Calculated properties

HfNbC2 [P4/mmm] was studied in DFT-PBE, where its volume equals 12 Å³/atom. Within PET-OMat-S (machine-learned potential), CdZnS2 [P-4m2] is found to have a volume of 23 Å³/atom. Within PBEsol+D3(BJ), GaAl2P3 [P3m1] is found to have a volume of 20 Å³/atom. Within PET-OMAD-S (machine-learned potential), Li3Sb [Fm-3m] is found to have a volume of 17 Å³/atom. In experiments on Li3Sb (Fm-3m), the volume is 17.75 Å³/atom (diffraction). K4ZnAsP [R3m] was studied in PET-OMAD-S (machine-learned potential), where its volume equals 34 Å³/atom. Cu3Al2GaO6 [C2/m] was studied in DFT-PBEsol, where its volume equals 10 Å³/atom. Within DFT-PBEsol, tetragonal LaC2 [I4/mmm] (under biaxial strain of -1% in the (001) plane) is found to have a volume of 16 Å³/atom. In experiments on unstrained LaC2 (I4/mmm), the volume is 16.95 Å³/atom (diffraction). Within GFN1-xTB (tight binding), cubic InP [F-43m] is found to have a volume of 27 Å³/atom. Experiment gives it a volume of 25.03 Å³/atom (diffraction). ScAuGe [P63mc] (-3% biaxial strain in the (0001) plane) was studied in PET-OMat-S (machine-learned potential), where its volume equals 18 Å³/atom. In the lab, unstrained ScAuGe (P63mc) shows a volume of 18.34 Å³/atom (diffraction). RhPtCu2 [P4/mmm] was studied in DFT-r2SCAN, where its volume equals 13 Å³/atom. rock-salt CaSe [Fm-3m] (at 1.5 GPa) was studied in revPBE+D3(BJ), where its volume equals 25 Å³/atom. Within DFT-PBE, TaMoN2 [P-6m2] is found to have a volume of 11 Å³/atom.